First-principles data

DFT-HSE06 run on chalcopyrite AgAlS2, at the r2SCAN geometry finished: calculated direct band gap = 3.16 eV; vs experiment: band gap = 3.19 eV (single crystal, 300 K, thermoreflectance)
HSE06+D3 run on CsYTe3O8 in R-3, rhombohedral finished: cell volume per atom = 16.6 A^3/atom; vs experiment: volume = 17.48 Å³/atom (298 K, diffraction)
revPBE run on MnNi in P4/mmm, tetragonal (remark: in its own antiferromagnetic order) finished: magnetic moment = 0.00 Bohr magnetons per atom
DFT-PBE run on Sr2(VO)3(SeO3)5 in Pnma, orthorhombic finished: unit-cell edge length a = 17.237 angstrom, lattice parameter b = 10.795 angstrom, unit-cell parameter c = 9.201 angstrom; vs experiment: a = 16.921, b = 10.644, c = 9.059 Å (293 K, diffraction, on the paper's own axes)
rVV10 run on CsPbI2Br in Pnma, orthorhombic finished: cell volume per atom = 45.2 A^3/atom; vs experiment: CsPbI2Br (P21/m): volume = 48.16 Å³/atom (295 K, diffraction)
RPBE run on B6P in R-3m, rhombohedral finished: formation enthalpy = -0.29 eV atom⁻¹; vs experiment: formation enthalpy = -0.19204 eV/atom (298 K, from white phosphorus; uncertainty up to 25 kcal/mol; assumed Debye temperature used, vapour equilibrium)
optB86b-vdW run on LiCrGe2O6 in P21/c finished: formation enthalpy = -1.94 eV atom⁻¹
DFT-PBE run on α-Dy2S3 (remark: 4f levels left out) finished: calculated energy band gap = 0.74 eV; vs experiment: band gap = 1.77 eV (orthorhombic)
PBE0 run on CsMnBr3 in P63/mmc, hexagonal finished: calculated energy band gap = 5.48 eV
B3LYP run on LaCuOS in P4/nmm, tetragonal, at the r2SCAN geometry finished: calculated energy band gap = 3.31 eV; vs experiment: band gap = 3.1 eV (ZrCuSiAs type, direct)
rev-vdW-DF2 run on WB4 in P63/mmc, hexagonal finished: bulk modulus K = 297 GPa; vs experiment: WB4 (hexagonal hP10, P63/mmc): bulk modulus = 262.5 GPa (single crystal, 295 K, single-crystal X-ray diffraction under pressure to 54 GPa)
DFT-HSE06 run on sillenite Bi12GeO20 finished: bulk modulus K = 57 GPa; vs experiment: bulk modulus = 63.3 GPa
revPBE run on perovskite KMgF3 in Pm-3m, cubic (remark: the highest polar mode's) finished: long-wavelength transverse optical (TO) phonon frequency = 379 cm^-1
RPBE run on ErSi in Cmcm, orthorhombic finished: cell volume per atom = 21.5 A^3/atom; vs experiment: volume = 20.52 Å³/atom (diffraction)
DFT-r2SCAN run on rock-salt CsF finished: unit-cell edge length a = 6.013 angstrom; vs experiment: a = 6.02 Å (293 K)
r2SCAN0 run on infinite-layer LaNiO2 finished: cell volume per atom = 13.1 A^3/atom
r2SCAN+D3 run on skutterudite CoAs3 in Im-3 finished: bulk modulus K = 129 GPa; vs experiment: bulk modulus = 101 GPa (skutterudite)
HSEsol run on RbTiO(PO4) in Pna21, orthorhombic finished: calculated energy band gap = 4.93 eV; vs experiment: optical gap = 3.35 eV (along b, polarized transmission)
SCAN run on Mo5Ge3 in P63/mcm, hexagonal finished: magnetic moment = 0.07 Bohr magnetons per atom
DFT-PBE run on In2Te3 in Imm2, orthorhombic finished: cell volume per atom = 38.2 A^3/atom; vs experiment: In2Te3 (F-43m): volume = 35.18 Å³/atom (diffraction)
DFT-r2SCAN run on NaCl-type KH finished: cohesive energy E_coh = 1.88 eV atom⁻¹; vs experiment: cohesive energy = 88 kcal/mol
vdW-DF3-opt2 run on Ta4AlC3 MAX phase (remark: the same as without the splitting, since it is a metal in vdW-DF3-opt2) finished: highest zone-center phonon frequency with LO-TO splitting = 715 cm^-1
DFT-r2SCAN run on pyrite-type NiS2 in Pa-3 finished: shear modulus of a randomly oriented polycrystal = 70.1 GPa, effective isotropic Young modulus Y = 168 GPa, isotropic transverse contraction ratio = 0.201, elastic stiffness constant C11 = 189 GPa, elastic stiffness constant C12 = 46.1 GPa, elastic stiffness constant C13 = 46.1 GPa
r2SCAN0 run on cubic perovskite SrGeO3 finished: bulk modulus K = 215 GPa; vs experiment: bulk modulus = 194 GPa (powder X-ray diffraction in a diamond anvil cell)
BLYP run on EuSe2 in I4/mcm, tetragonal finished: formation enthalpy = -1.35 eV atom⁻¹
vdW-DF2 run on mullite-type BiMn2O5 finished: formation enthalpy = -1.89 eV atom⁻¹
r2SCAN0 run on hcp Ti finished: shear modulus of a randomly oriented polycrystal = 87.1 GPa, effective isotropic Young modulus Y = 215 GPa, isotropic transverse contraction ratio = 0.232, elastic stiffness constant C11 = 246 GPa, elastic stiffness constant C12 = 81.2 GPa, elastic stiffness constant C13 = 68.3 GPa; vs experiment: shear modulus = 44 GPa, Young's modulus = 116 GPa (α, hcp, annealed), Poisson's ratio = 0.33 (hcp), C11 = 162.4 GPa (single crystal, 300 K), C12 = 92 GPa (hcp, single crystal, 298 K), C13 = 66 GPa (experimental value quoted from Landolt-Börnstein)
r2SCAN with its own U and V run on Cu2CoSnS4 in I-42m, tetragonal, at the r2SCAN geometry finished: spin magnetic moment μ_S on the cobalt atom = 2.58 Bohr magnetons
RPBE run on Cs2Ag2TiS4 in P42/mcm finished: formation enthalpy = -0.99 eV atom⁻¹
G0W0 from r2SCAN, plus r2SCAN's shift by spin-orbit coupling run on Ag2VI3O11 in Pbca, on the r2SCAN+rVV10 structure finished: calculated direct band gap = 2.41 eV
r2SCANh run on orthorhombic perovskite TbScO3, at the r2SCAN geometry (remark: 4f levels left out) finished: calculated direct band gap = 6.03 eV; vs experiment: TbScO3 (Pnma): band gap = 5.61 eV (film, ellipsometry)
RPBE run on Ca2Fe2O5 in Pnma, orthorhombic finished: bulk modulus K = 109 GPa